Computed values

According to GGA-PBEsol, ScTlS2 (P63/mmc) has a lowest optical-branch frequency at the BZ center (negative for an imaginary mode) of 34.76 cm^-1, an average high-frequency dielectric constant of 9.396 and a long-wavelength index of refraction (isotropic average) of 3.065.
According to r²SCAN+D3(BJ)-ATM, ZnIn2SnO6 (P-6m2) (at 3 GPa) has a calculated VBM–CBM gap of 0.00 eV.
According to HSE06@PBE, In2GeSiO7 (Cm, no. 8) (+3.6% biaxial strain in the (001) plane, other dimensions held) has a calculated VBM–CBM gap of 3.58 eV.
According to GGA-PBE, TiBrCl (Fddd, no. 70) has a maximum local spin moment of 1.635 Bohr magnetons and an E − E(P4/nmm ordering) of -3.075 meV/atom.
According to SevenNet-l3i5 (machine-learned potential), PtCo2Si6 (platinum cobalt silicide) (Immm, no. 71) has a volume of 13.7 Å3/atom.
At the GGA-PBE level, Cd2MgMoO6 (cadmium magnesium molybdenum oxide) (I4/m, no. 87) shows a volume of 11.9 Å3/atom.
In experiments on unstrained SrAuBi (P63/mmc), the volume is 28.80 Å³/atom (diffraction). At the SevenNet-l3i5 (machine-learned potential) level, intermetallic SrAuBi (P6_3/mmc, no. 194) (-0.5% biaxial strain in the (10-10) plane) shows a volume of 30.9 Å3/atom.
At the PET-MAD-S 1.6 (machine-learned potential) level, SiGe (P3m1) (at 1 GPa) shows a lowest optical-branch frequency at the BZ center (negative for an imaginary mode) of 61.62 cm^-1.